Al3SbAs2 [P3m1, trigonal], (11-20) slab, 4.2 Å slab
functional: PBE
computed smallest direct gap: 1.893 eV

NaBS2 [P21/c], (110) surface, 8.5 Å film
functional: SCAN
computed smallest direct gap: 2.408 eV

ordered PbS0.5Se0.5 [P2/m, monoclinic], (1 1 0) slab, 7.4 Å slab
functional: PBEsol
computed smallest direct gap: 0.891 eV
expt.: bulk PbS0.5Se0.5 (alloy, Fm-3m): band gap = 0.33 eV (300 K)

α-cristobalite germania [P41212, tetragonal], (0 0 1) slab, 9.1 Å slab
functional: HSE03
computed smallest direct gap: 3.465 eV
expt.: bulk GeO2 (rutile, P42/mnm): optical gap = 5.35 eV (direct-allowed transition)

ordered Hg0.2Mg0.8Te [I-4, tetragonal]
functional: RPBE
computed smallest direct gap: 1.726 eV

aluminium chloride (AlCl3) [C2/m, monoclinic], 2D sheet, thickness of 3 layers
functional: HSE06@PBE
computed smallest direct gap: 6.845 eV

LaAuO2 [R-3m, rhombohedral], (11-20) slab, 5.8 Å slab
functional: PBEsol+D3
computed smallest direct gap: 2.114 eV

Hg2ZnTe3 [Imm2, orthorhombic], (0 1 0) slab, 20.6 Å slab
functional: PBE
computed smallest direct gap: 0.286 eV

HfO2, (100) film, about 9 Å thick, with Ti for the outermost Hf
functional: PBEsol
computed smallest direct gap: 1.542 eV

PbHfS3 [Pnma, orthorhombic]
functional: HSE06@PBE
computed smallest direct gap: 2.422 eV

Pb3SSe2 [Immm, orthorhombic]
functional: PBEsol
computed smallest direct gap: 0.163 eV

CaMg2Bi2 [P-3m1, trigonal], (0001) slab, 15.2 Å slab
functional: HSE06@PBE
computed smallest direct gap: 1.240 eV